DFT results

At the PBEsol level, SrTiO3 (strontium titanium trioxide) [P2_1/m, No. 11] (+1.5% [001] uniaxial strain) (remark: without LO-TO splitting) shows a highest phonon wavenumber at q = 0 (without LO–TO splitting) of 834 cm-1. In experiments on unstrained SrTiO3 (cubic perovskite, Pm-3m), the highest zone-centre phonon is 544 cm⁻¹ (single crystal, 300 K, infrared ellipsometry).
According to HSE06, LaPdSi [P-6m2, No. 187] (+1.2% [1-100] uniaxial strain) (remark: without LO-TO splitting) has a highest phonon wavenumber at q = 0 (without LO–TO splitting) of 296 cm-1.
At the HSE06 level, Cs2MgH4 [I4/mmm, No. 139] (remark: without LO-TO splitting) shows a highest phonon wavenumber at q = 0 (without LO–TO splitting) of 1036 cm-1.
According to PBEsol, VCo2 [Immm, No. 71] (remark: without LO-TO splitting) has a highest phonon wavenumber at q = 0 (without LO–TO splitting) of 274 cm-1.
At the PET-OMat-S (machine-learned potential) level, Ca2RhGaN [P4/mmm, No. 123] (remark: without LO-TO splitting) shows a highest phonon wavenumber at q = 0 (without LO–TO splitting) of 738 cm-1.
According to rVV10, HfZr4S3Se7 [P3m1] (remark: without LO-TO splitting) has a highest phonon wavenumber at q = 0 (without LO–TO splitting) of 304 cm-1.
According to PBEsol, InAl3N2As2 [Cm, No. 8] (remark: without LO-TO splitting) has a highest phonon wavenumber at q = 0 (without LO–TO splitting) of 554 cm-1.
According to HSE06, TaNb2Mn3 [P4/mmm, No. 123] (remark: without LO-TO splitting) has a highest phonon wavenumber at q = 0 (without LO–TO splitting) of 332 cm-1.
According to HSE06, MnRh2Al3 [P4/mmm, No. 123] (+1% equibiaxial strain in (110)) (remark: without LO-TO splitting) has a highest phonon wavenumber at q = 0 (without LO–TO splitting) of 388 cm-1.
At the r2SCAN level, Nb2Mn3Sn [R-3m] (on the lattice of Nb2Mn3Ge) (remark: without LO-TO splitting) shows a highest phonon wavenumber at q = 0 (without LO–TO splitting) of 445 cm-1.
According to PET-OMat-S (machine-learned potential), K4H2ClBr [P2/m, No. 10] (+3% equibiaxial strain in (001)) (remark: without LO-TO splitting) has a highest phonon wavenumber at q = 0 (without LO–TO splitting) of 539 cm-1.
At the PET-OMAD-S+D3(BJ) (machine-learned potential) level, W2Mo2S7Se [P3m1, No. 156] (biaxially strained by +1.5% in the (0001) plane, cell otherwise fixed) (remark: without LO-TO splitting) shows a highest phonon wavenumber at q = 0 (without LO–TO splitting) of 453 cm-1.
At the PET-MAD-S 1.6 (machine-learned potential) level, Rb2Ba2AsSb [P4mm] (remark: without LO-TO splitting) shows a highest phonon wavenumber at q = 0 (without LO–TO splitting) of 125 cm-1.
At the HSE06 level, Zn4IrCu [I4/mmm, No. 139] (remark: without LO-TO splitting) shows a highest phonon wavenumber at q = 0 (without LO–TO splitting) of 269 cm-1.
According to r2SCAN, Ge13C [I-4m2] (remark: without LO-TO splitting) has a highest phonon wavenumber at q = 0 (without LO–TO splitting) of 471 cm-1.
At the r2SCAN level, MnRhPtAl [F-43m, No. 216] (in the MnCoPtAl lattice) (remark: without LO-TO splitting) shows a highest phonon wavenumber at q = 0 (without LO–TO splitting) of 319 cm-1.
At the r2SCAN level, SrGeNb2O8 [C2/m, No. 12] (remark: without LO-TO splitting) shows a highest phonon wavenumber at q = 0 (without LO–TO splitting) of 918 cm-1.
At the r2SCAN+D3(BJ) level, Hf2TiSe3Te3 [P3m1, No. 156] (+4.5% [11-20] uniaxial strain) (remark: without LO-TO splitting) shows a highest phonon wavenumber at q = 0 (without LO–TO splitting) of 259 cm-1.
At the PET-OMAD-S (machine-learned potential) level, Cu2InAlS4 [I-42m, No. 121] (in the Cu2GaAlS4 lattice) (remark: without LO-TO splitting) shows a highest phonon wavenumber at q = 0 (without LO–TO splitting) of 496 cm-1.
According to vdW-DF-cx, F [R-3m] (remark: without LO-TO splitting) has a highest phonon wavenumber at q = 0 (without LO–TO splitting) of 967 cm-1.
At the PBEsol level, HgPb2I4 [C2/m, No. 12] (remark: without LO-TO splitting) shows a highest phonon wavenumber at q = 0 (without LO–TO splitting) of 115 cm-1.
According to PET-MAD-S 1.6 (machine-learned potential), Zr6Al2P [P-62m, No. 189] (remark: without LO-TO splitting) has a highest phonon wavenumber at q = 0 (without LO–TO splitting) of 345 cm-1.
According to N12, HfSn2O6 [P-31m, No. 162] (-1.2% [0001] uniaxial strain) (remark: without LO-TO splitting) has a highest phonon wavenumber at q = 0 (without LO–TO splitting) of 721 cm-1.
At the PBEsol level, Cu2InGaS4 [I-4, No. 82] (-1.5% [110] uniaxial strain) (remark: without LO-TO splitting) shows a highest phonon wavenumber at q = 0 (without LO–TO splitting) of 343 cm-1.
At the r2SCAN level, GaAlBSb3 [Imm2, No. 44] (remark: without LO-TO splitting) shows a highest phonon wavenumber at q = 0 (without LO–TO splitting) of 507 cm-1.
According to PBEsol, Sr3Sc2O5S [P4/mmm, No. 123] (biaxially strained by +2.25% in the (001) plane, cell otherwise fixed) (remark: without LO-TO splitting) has a highest phonon wavenumber at q = 0 (without LO–TO splitting) of 724 cm-1.
At the PBEsol level, ZnSe (zinc monoselenide) [P3m1, No. 156] (in the ZnS lattice) (remark: without LO-TO splitting) shows a highest phonon wavenumber at q = 0 (without LO–TO splitting) of 294 cm-1. When unstrained ZnSe (zinc blende, F-43m) is measured, the highest zone-centre phonon is 205 cm⁻¹ (powder, 300 K, Raman scattering).
At the PET-OMat-S (machine-learned potential) level, Al2ScSn [P4/mmm, No. 123] (remark: without LO-TO splitting) shows a highest phonon wavenumber at q = 0 (without LO–TO splitting) of 269 cm-1.
According to PET-OMat-S (machine-learned potential), NaMoCl6 [R-3, No. 148] (+1% [0001] uniaxial strain) (remark: without LO-TO splitting) has a highest phonon wavenumber at q = 0 (without LO–TO splitting) of 344 cm-1.
According to r2SCAN, Cs4TlI4Cl [I4, No. 79] (+0.8% [100] uniaxial strain) (remark: without LO-TO splitting) has a highest phonon wavenumber at q = 0 (without LO–TO splitting) of 105 cm-1.
According to HSE06, PtAu [Pm-3m, No. 221] (remark: without LO-TO splitting) has a highest phonon wavenumber at q = 0 (without LO–TO splitting) of 156 cm-1.
According to GFN1-xTB (tight binding), Ga4PAs2Sb [I-4, No. 82] (-1% [110] uniaxial strain) (remark: without LO-TO splitting) has a highest phonon wavenumber at q = 0 (without LO–TO splitting) of 297 cm-1.